Calculated properties

Task: estimate the vdW-DF3-opt2 result for ordered P₂Se₀.₂₅S₀.₇₅ (space group Cm, #8).
Answer: mean atomic volume 20 Å³ per atom

Q: What does r²SCAN give for PtPd₅ (space group Cmmm, #65)?
A: The mean atomic volume is 15 Å³ per atom.

Q: What does r²SCAN give for K₃In₂GaO₆ (space group C2/m, #12)?
A: The mean atomic volume is 14 Å³ per atom.

Q: What does HSE06 give for Zr₂Se (space group P6₃/mmc, #194) (+0.5% (112̄0) biaxial strain)?
A: The mean atomic volume is 22 Å³ per atom.
Experiment gives unstrained Zr2Se (Pnnm) a volume of 19.91 Å³/atom (diffraction).

Q: What does r²SCAN give for Pd₅AuCu₂ (space group I4/mmm, #139)?
A: The mean atomic volume is 14 Å³ per atom.

Task: estimate the SevenNet-0 (machine-learned potential) result for LaN2 (space group C2/c).
Answer: mean atomic volume 15 Å³ per atom

Q: What does r²SCAN give for CaIn₂Te₄ (space group I4/m, #87)?
A: The mean atomic volume is 38 Å³ per atom.

Q: What does r²SCAN give for In3Ga2P5 (space group Imm2)?
A: The mean atomic volume is 23 Å³ per atom.

Q: What does HSE06 give for MnAu (space group P4/mmm, #123)?
A: The mean atomic volume is 17 Å³ per atom.

Q: What does GGA-PBEsol give for Sn7Si3C4 (space group R3m)?
A: The mean atomic volume is 19 Å³ per atom.

Q: What does SevenNet-0 (machine-learned potential) give for ordered Cd₀.₆Hg₀.₄Se₀.₂Te₀.₈ (space group R3m, #160) (-0.8% (101̄0) biaxial strain)?
A: The mean atomic volume is 35 Å³ per atom.

Task: estimate the MACE-MPA-0 (machine-learned potential) result for Y₂RuNi (space group P4/mmm, #123).
Answer: mean atomic volume 20 Å³ per atom